## L10 AuCu
PET-OMAD-S (machine-learned potential) results
frequency of the lowest Γ-point optical mode (negative values denote imaginary frequencies): 145.4 cm^-1

## PdSn2 (Pnnm)
PBEsol results
formation energy from the elements: -0.40 eV/atom
observed: PdSn2 (I41/acd): formation enthalpy = -150 kJ/mol, or -0.518 eV per atom (at 300 K, by direct drop calorimetry)

## Cl3F (Cmc21, No. 36), P = 2 GPa
rVV10 results
remark: without LO-TO splitting
highest phonon wavenumber at q = 0 (without LO–TO splitting): 470 cm^-1

## Ga4SnSb2Te (I-42m, No. 121), P = 4 GPa
HSE06 results
calculated E_g (direct): 1.180 eV

## Zr2Si (I4/mcm, No. 140), biaxially strained by -1.6% in the (001) plane
PET-OMat-S (machine-learned potential) results
frequency of the lowest Γ-point optical mode (negative values denote imaginary frequencies): 131.1 cm^-1

## MgAgAl (Cmcm)
PET-OMAD-S (machine-learned potential) results
remark: without LO-TO splitting
highest phonon wavenumber at q = 0 (without LO–TO splitting): 401 cm^-1

## ScInCO (P63mc, No. 186)
MACE-MPA-0 (machine-learned potential) results
single-crystal elastic constant C44: 27.53 GPa
isotropic Poisson ratio (VRH): 0.316
aggregate compressional wave velocity V_P: 5.566 km s⁻¹
polycrystalline transverse sound velocity: 2.887 km s⁻¹
Debye characteristic temperature from elastic data: 398.1 K

## Hf4Ge3C (Pm-3m)
r2SCAN results
density ρ: 10.89 g/cm3
mean NN distance: 2.620 Å
unit cell dimension a: 5.240 Å
mean separation ⟨d⟩ between carbon and its 6 closest neighbors: 2.620 Å
mean separation ⟨d⟩ between germanium and its 6 closest neighbors: 2.620 Å

## Hf2GaSb3 (P-4m2), at 6 GPa
PET-MAD-S 1.6 (machine-learned potential) results
volume per atom: 20.9 Å3/atom

## In5GaP5As (P3m1)
GFN1-xTB (tight binding) results
remark: without LO-TO splitting
highest phonon wavenumber at q = 0 (without LO–TO splitting): 362 cm^-1

## post-perovskite MgGeO3 (Cmcm, No. 63), biaxially strained by -1% in the (010) plane
rigid-ion Morse (force field) results
strain energy: 3.027 meV/atom
half-trace of the in-plane stress tensor (compression negative): -5.253 GPa

## Cs2ThBr5I (I4mm, No. 107), ε = +1.6% along [100], all other strain components zero
PBE0 results
calculated E_gap: 5.60 eV